Calculated properties

compound & space group & case & functional & remark & result & experiment \\
\hline
Al$_{3}$PAsSb & C222, No. 21 & [010] axis strained uniaxially by -2% & r2SCAN meta-GGA & - & theoretical direct band gap 1.498 eV & - \\
FeAsS & P21/c & at 1.5 GPa & PET-OMAD-S (machine-learned potential) & - & bulk modulus B$_{0}$ 155 GPa & FeAsS (P21/c): bulk modulus = 123 GPa (powder, synchrotron X-ray diffraction in a diamond anvil cell to 28.2 GPa) \\
Na$_{3}$Ag$_{2}$AuF$_{6}$ & C2/m, No. 12 & - & r2SCAN meta-GGA & - & θ$_{D}$ from elastic constants 173.9 K & - \\
K2HfNbO6 & Fm-3m & - & DFT (PBEsol) & - & volume 13.4 Å³/atom & - \\
AgCuSn$_{4}$ & P4/mmm, No. 123 & - & r2SCAN+D3(BJ) & - & mean density of states in a window of roughly ±0.2 eV centred on E$_{F}$ 0.438 states/eV per atom & - \\
SrMg2PAs & I4mm & - & r2SCAN meta-GGA & - & enthalpy of formation -1.02 eV per atom & - \\
Nb$_{2}$WVC$_{4}$ & Cm, No. 8 & - & r2SCAN meta-GGA & - & mass per unit volume 9.062 g/cm³; average nearest-neighbor distance 2.154 Å; a-axis length 7.569 Å; lattice parameter b 2.967 Å; c-axis lattice parameter 7.680 Å; conventional unit-cell parameter β 95.17 ° & - \\
NiSb$_{2}$ (nickel diantimonide) & Fm$\bar{3}$m, No. 225 & - & RPA@r2SCAN & - & enthalpy of formation -0.04 eV per atom & NiSb2 (ε, Pnnm): formation enthalpy = -74.1 kJ/mol, or -0.256 eV/atom \\
Rb$_{2}$CAs$_{2}$ & C2/m, No. 12 & - & r2SCAN meta-GGA & without LO-TO splitting & highest Γ-point phonon frequency 1120 cm-1 & - \\
Zr$_{4}$SiGe & Imma, No. 74 & - & r2SCAN meta-GGA & - & volume 19.9 Å³/atom & - \\
LiNbO3-type magnesium metatitanate & R3c, No. 161 & - & PET-OMat-S (machine-learned potential) & - & bulk modulus B$_{0}$ 152 GPa & MgTiO3 (R-3): bulk modulus = 161 GPa (single crystal, high-pressure single-crystal X-ray diffraction) \\
MgHg2ZnO4 & Cm & - & PBEsol+D3(BJ) & - & volume 14.0 Å³/atom & - \\
CoNi$_{3}$Ga$_{4}$Ge$_{4}$ & I$\bar{4}$2m, No. 121 & [110] axis strained uniaxially by -1.2% & PET-OMat-S (machine-learned potential) & without LO-TO splitting & highest Γ-point phonon frequency 260 cm-1 & - \\
Zn2GaPN4 & I-4 & - & PET-OMAD-S (machine-learned potential) & - & bulk modulus B$_{0}$ 188 GPa & - \\
SiGe$_{9}$ & Cm, No. 8 & - & r2SCAN meta-GGA & - & ⟨d$_{NN}$⟩ (Si site, 4-fold coordination) 2.412 Å & - \\
SO$_{3}$ (sulphur trioxide) & P2$_{1}$/c, No. 14 & - & r2SCAN+rVV10 & - & volume 12.7 Å³/atom & volume = 13.78 Å³/atom (diffraction) \\
ottemannite tin sesquisulfide & Pnma, No. 62 & (001)-plane biaxial strain: -1% & HSE06 hybrid DFT & - & theoretical energy band gap 1.22 eV & unstrained Sn2S3 (Pnma): band gap = 1.15 eV (powder, optical measurement) \\
HgGaSSe & R3m, No. 160 & - & r2SCAN+D3(BJ) & without LO-TO splitting & highest Γ-point phonon frequency 302 cm-1 & - \\
InGa$_{2}$AlAs$_{4}$ & Pmm2, No. 25 & - & DD-RSH-CAM & - & theoretical energy band gap 1.36 eV & - \\
Zr$_{2}$SnPtS$_{8}$ & P3m1, No. 156 & - & r2SCAN+D3(BJ) & - & enthalpy of formation -1.21 eV per atom & - \\
Ga$_{4}$Al$_{3}$Sb$_{7}$ & R3m, No. 160 & - & r2SCAN meta-GGA & - & CBM effective mass 0.06 m0 & - \\
Na2Ga2O2SSe & Pm & +2% biaxial strain in the (001) plane & DFT (PBEsol) & - & energy relative to the unstrained structure 4.178 meV atom⁻¹; average in-plane stress (tensile positive) 1.726 GPa & - \\
chalcopyrite silver gallium telluride & - & (110)-plane biaxial strain: +3% & HSE06 hybrid DFT & - & a-axis length 6.407 Å; c-axis lattice parameter 12.51 Å; mass per unit volume 5.606 g/cm³; average nearest-neighbor distance 2.700 Å; shortest Te nearest-neighbour distance 2.661 Å; maximum first-shell bond length around tellurium 2.858 Å & unstrained AgGaTe2 (chalcopyrite, I-42d): a = 6.301, c = 11.96 Å (298 K), density = 6.08 g/cm³ (298 K) \\
ZrCuGa & P$\bar{6}$m2, No. 187 & - & r2SCAN meta-GGA & - & phonon resistivity ρ$_{ph}$ perpendicular to c at T = 300 K 24.10 μΩ·cm; phonon-limited resistivity along the c axis at 300 K 61.08 μΩ·cm; electron-phonon coupling strength λ 0.173; average distance an electron travels between collisions at 300 K 14.30 nm & - \\